| formula | symmetry | case | theory | remark | result | measured |
|---|---|---|---|---|---|---|
| ordered CdSe0.2Te0.8 | R3m, no. 160 | - | PBE | doubtful: it includes the strain energy of another functional's geometry | formation energy -0.41 eV/atom | - |
| CrSiTe3 | R-3 | sheet, 2 layers | r2SCAN+rVV10 | - | hole mass (harmonic mean over directions) 0.260 m_e; largest spin moment on one atom 3.298 μB | - |
| sylvite (KCl) | - | (001) facet, 12.4-Å-thick slab | LDA | - | ionization potential 6.42 eV | KCl (Fm-3m): ionisation energy = 8.6 eV (slow-electron absorption) |
| KRbTa2O6 | C2/m | - | PBEsol | doubtful | electron effective mass 2.65 m_e | - |
| ordered In0.8Ga0.2Sb | R3m, no. 160 | (11-20) facet, 9.3-Å-thick slab | PBE+D3(BJ) | doubtful: it includes the strain energy of another functional's geometry | surface energy 0.50 J/m2 | - |
| ZrSnS4 | P2/m | sheet, 4 layers | HSE03 | - | theoretical band gap 0.59 eV | - |
| ordered ZnSe0.25S0.75 | P-43m, no. 215 | - | PBEsol | doubtful: it includes the strain energy of another functional's geometry | energy of mixing from ZnS and ZnSe in the F-43m structure 7.694 meV/atom | - |
| cubic LaOF | F-43m, no. 216 | (110) facet, 6.1-Å-thick slab | LDA | - | theoretical band gap 3.49 eV | - |
| tetrataenite (NiFe) | - | (110) facet, 8.7-Å-thick slab | PBEsol | - | density of states within about 0.2 eV of the Fermi level 0.871 states/eV per atom; spin polarisation near the Fermi level -60.33 %; largest spin moment on one atom 2.910 μB | - |
| ordered W0.25Mo0.75S2 | Pm, no. 6 | - | PBE+D3(BJ) | - | theoretical band gap 0.00 eV | - |
| MoVS2Se2 | P-6m2, no. 187 | - | r²SCAN | - | density of states within about 0.4 eV of the Fermi level 0.283 states/eV per atom; spin polarisation near the Fermi level -32.37 %; largest spin moment on one atom 0.888 μB | - |
| rock-salt CaSe | Fm-3m, no. 225 | - | HSE06@PBE | - | theoretical widest gap near the Fermi level 3.161 eV; theoretical gap between filled and empty levels 3.161 eV | band gap = 3.85 eV (NaCl type, single crystal, 2 K, indirect, X conduction band to Γ valence band) |
| InGa3Te4 | I-42m | - | r²SCAN | - | electron effective mass 0.33 m_e | - |
| Ge2ZrTiO8 | P2, no. 3 | - | PBE | - | volume 12.0 Å³/atom | - |
| LaZn2Pt3 | Cmmm | - | r²SCAN | - | density of states within about 0.4 eV of the Fermi level 0.421 states/eV per atom | - |
| NbMoS4 | P-6m2, no. 187 | neutral interstitial hydrogen, supercell of 24 atoms | PBEsol | - | density of states within about 0.4 eV of the Fermi level 0.268 states/eV per atom | - |